{"compound": "Pb2HgI6", "space_group": "P3m1", "method": "DFT-LDA", "mean electron mass [electron masses]": 0.59}
{"compound": "thortveitite-type As2Mg2O7", "system": "+3% biaxial strain in the (010) plane", "method": "PET-OMat-S (machine-learned potential)", "volume [Å³ per atom]": 12.7, "observed": "unstrained As2Mg2O7 (C2/m): volume 11.77 Å³/atom (diffraction)"}
{"compound": "double perovskite AgBr6Cs2Sb", "space_group": "Fm-3m, no. 225", "method": "GGA-PBE", "elastic constant C44 [GPa]": 7.07, "Poisson's ratio (Hill average)": 0.340, "longitudinal speed of sound in a polycrystal [km/s]": 2.664, "transverse speed of sound in a polycrystal [km/s]": 1.312, "elastic Debye temperature [K]": 131.9}
{"compound": "PdCo2PtGe2", "space_group": "P-6m2", "method": "GGA-PBE", "density of states within about 0.2 eV of the Fermi level [states/eV per atom]": 0.723, "spin polarisation near the Fermi level [%]": -42.41, "largest spin moment on one atom [μB]": 1.317}
{"compound": "GeNi4Si3Ti4", "space_group": "Pm, no. 6", "system": "at 16 GPa", "method": "GGA-PBEsol", "longest distance from Ge to its first shell of neighbours [Å]": 2.567, "change in volume [%]": -7.197}
{"compound": "CuIr2", "space_group": "I4/mmm, no. 139", "method": "WC", "density of states within about 0.2 eV of the Fermi level [states/eV per atom]": 1.005, "mean Fermi velocity [10⁵ m/s]": 3.596}
{"compound": "B1 ErS", "method": "GGA-PBE", "remark": "not the ground state", "net moment [μB per atom]": 1.12}
{"compound": "Na2Zn", "space_group": "I4/mcm, no. 140", "method": "GGA-PBEsol", "remark": "doubtful: it relaxed to a cell whose proportions differ from the given one's by over 8%", "volume [Å³ per atom]": 25.8}